Calculated properties

Compound	Space group	System	Method	Remark	Result	measured
Pb6HfO8	Fm-3m, no. 225	-	LDA	-	V/N 17.2 Å³ per atom	-
Ti4ZnInC2	P-6m2, no. 187	-	r2SCAN	-	electronic density of states near the Fermi level (within about 0.2 eV) 0.534 states/eV per atom	-
rosiaite-type manganese antimonate	-	-	SCAN	-	highest spin moment of any atom 4.583 μB	MnSb2O6 (P321): ordered moment 4.12 μB (for Mn, 6 K, neutron powder diffraction)
WRu2Cu	P4/mmm	-	WC	-	electronic density of states near the Fermi level (within about 0.2 eV) 1.184 states/eV per atom; average Fermi velocity 3.781 10⁵ m/s	-
AuCoO2	R-3m, no. 166	-	r2SCAN	-	V/N 11.0 Å³ per atom	-
RbLuSe2	R-3m	-	PBEsol	without LO-TO splitting	maximum zone-center phonon frequency (no LO-TO splitting) 173 cm^-1	-
Cd2Zn3Se2Te3	R3m	-	r2SCAN	without LO-TO splitting	maximum zone-center phonon frequency (no LO-TO splitting) 227 cm^-1	-
InRhPdZn	F-43m, no. 216	-	r2SCAN+rVV10	-	V/N 15.1 Å³ per atom	-
AlSiCN	P3m1, no. 156	(0001) biaxial strain, ε = -2.4%	PBEsol	-	ε(0) 9.7	-
CsRbZnSe	F-43m	-	revM11	-	calculated lowest direct band-gap energy E_dir 7.161 eV	-
LiScAlBiO6	R3, no. 146	-	BEEF-vdW	-	ΔHf -2.24 eV per atom	-
hcp iron	P63/mmc, no. 194	shear strain of +0.75% between the [0001] and [1-100] directions	MEAM (force field)	-	strain energy per atom 0.092 meV atom⁻¹; σ_shear 0.332 GPa	-
wurtzite gallium phosphide	-	(10-10) biaxial strain, ε = +2.4%	r2SCAN	-	V/N 21.0 Å³ per atom	unstrained GaP (F-43m): volume 20.24 Å³/atom (diffraction)
Mg2CdZn2O5	R3m, no. 160	-	r2SCAN	-	average electron effective mass 0.27 m0	-
YHf2N3	P-3m1, no. 164	-	PBEsol	without LO-TO splitting	maximum zone-center phonon frequency (no LO-TO splitting) 534 cm^-1	-
KNaAg2C4N4	P2/m, no. 10	-	PET-OMAD-S (machine-learned potential)	-	ΔHf 0.08 eV per atom	-
Au2SnSTe2	P3m1	-	SG4	-	V/N 22.8 Å³ per atom	-
MgCd2CoO4	R3m	-	r2SCAN	not the ground state	ρ 5.551 g/cm3; average nearest-neighbour interatomic distance 2.035 Å; a-axis length 3.368 Å; c 33.99 Å; avg. NN distance at the Co site (4 neighbors) 2.006 Å	-
Cr	Pm-3n	-	HISS	-	V/N 11.1 Å³ per atom	Cr (Im-3m): volume 11.99 Å³/atom (diffraction)
SrBi2O4	C2/m, no. 12	-	HSE06+D3(BJ)	-	calculated band gap 3.72 eV	-
Pt2IrZn	Cmmm	on the lattice of Pt2NiZn	r2SCAN	-	resistivity ρ at 300 K 8.9 micro-ohm cm	-
PtZnAg2	P4mm, no. 99	-	MACE-MPA-0 (machine-learned potential)	-	bulk modulus B 102 GPa	-
K4CdN2	R-3m, no. 166	-	rMS-RPBEl	doubtful: it includes the strain energy of another functional's geometry	ΔHf 0.45 eV per atom	-
MnGaAl2	I4/mmm, no. 139	-	r2SCAN	without LO-TO splitting	maximum zone-center phonon frequency (no LO-TO splitting) 368 cm^-1	-
CaMg2S3	Immm, no. 71	-	PBEsol	-	lowest q = 0 optical phonon frequency ν_opt (minus sign if imaginary) 139.5 cm^-1; average high-frequency dielectric constant 5.473; isotropic average of the lattice thermal conductivity tensor at room temperature 6.188 W/(m K); directionally averaged lattice thermal conductivity at room temperature without isotope scattering 6.297 W/(m K); directionally averaged long-wavelength refractive index 2.340	-
PdNi2Ga	P4/mmm, no. 123	-	PBEsol	-	Hill-averaged Poisson ratio 0.331; polycrystalline longitudinal elastic wave velocity vl 5.460 km s⁻¹; S-wave velocity of the polycrystalline material 2.742 km s⁻¹; Debye characteristic temperature from elastic data 397.9 K	-
Ag4TiTe2S2	C2, no. 5	-	r2SCAN	-	V/N 25.5 Å³ per atom	-
Si3Ge2Sn	I-4m2, no. 119	-	vdW-DF3-opt2	-	ΔHf 0.07 eV per atom	-
ScYO3	R-3, no. 148	-	evGW0@PBEsol	-	calculated lowest direct band-gap energy E_dir 6.722 eV	-
ScMnNi4	F-43m, no. 216	-	WC	-	net spin moment 0.89 μB/atom	-
SrMg3S4	Cmmm, no. 65	-	PBEsol	-	hole effective mass (harmonic mean over directions) 0.514 m0; Hill shear modulus 43.33 GPa; aggregate Young's modulus Y (VRH) 107.7 GPa; Hill-averaged Poisson ratio 0.243; polycrystalline longitudinal elastic wave velocity vl 6.468 km s⁻¹	-
Zr3N2	R-3m, no. 166	pressurized to 4.5 GPa	PET-OMat-S (machine-learned potential)	without LO-TO splitting	maximum zone-center phonon frequency (no LO-TO splitting) 478 cm^-1	-